Simulation summary

DFT (PBE) gives β-TaNO [#14] a theoretical direct band gap of 2.123 eV. In experiments on it, the smallest direct gap is 2.67 eV (powder, optical).
DFT (PBEsol) predicts that Y2SrTiO6 (yttrium strontium titanium oxide) [#155] has a formation energy per atom of -3.12 eV atom⁻¹.
r2SCAN+D4 predicts that BePr3PSe4 [#215] (at 1 GPa) has a DOS at EF of 2.540 states/eV per atom, a spin polarization ratio near the Fermi energy of 99.45 % and a maximum site-projected spin moment of 1.916 μ_B.
optB88-vdW predicts that Sr2TiRuO6 (strontium titanium ruthenium oxide) [#123] (+3% biaxial strain in the (001) plane) has a volume of 12.7 A^3/atom.
HSE03 predicts that Na3P [Fm-3m] has a theoretical energy band gap of 1.18 eV.
SCAN gives Mo3Ru3Al5 intermetallic [#8] (+2.4% biaxial strain in the (001) plane) a density of states within about 0.4 eV of the Fermi energy of 0.680 states/eV per atom.
DFT (PBEsol) predicts that L12 Pt3In [#221] (+0.8% biaxial strain in the (111) plane) has an a-axis lattice constant of 4.004 Å, a density of 18.11 g/cm³, a ⟨dNN⟩ of 2.817 Å, a min. In–1NN distance of 2.817 Å, a d_max from In to its first coordination shell of 2.846 Å and a relative change in the (111) interplanar spacing of -0.746 %. As measured, unstrained Pt3In (L1_2, Pm-3m) has a = 3.992 Å. As measured, unstrained Pt3In (yixunite, Pm-3m) has a density of 18.33 g/cm³ (given as specific gravity).
DFT (PBE) predicts that TiMoPt2Ni2 intermetallic [#12] (+2% biaxial strain in the (001) plane) has a d_max from Ti to its first coordination shell of 2.816 Å and a relative change in the (001) interplanar spacing of -2.162 %.
DFT (PBE) gives Hg2SSe [#115] (+1% uniaxial strain along [001]) a lowest optical phonon frequency at Γ (imaginary shown as negative) of 21.46 cm⁻¹.
DFT-LDA gives niobium germanium carbide [#156] a density of 6.878 g/cm³, a ⟨dNN⟩ of 2.157 Å, an a-axis lattice constant of 3.156 Å, a c-axis lattice parameter of 7.571 Å and an average distance from the Nb site to the atoms in its nearest-neighbour shell of 2.001 Å. As measured, Nb2GeC (P63/mmc) has a density of 7.7 g/cm³ (theoretical density from lattice parameters).
HSE06@PBE gives GeSi3O8 [#12] (+1% uniaxial strain along [001]) a theoretical direct band gap of 6.190 eV.
DFT (PBEsol) gives HfVTi2O8 [Cmmm] (on the lattice of HfNbTi2O8) a magnetization M of 0.08 μ_B/atom.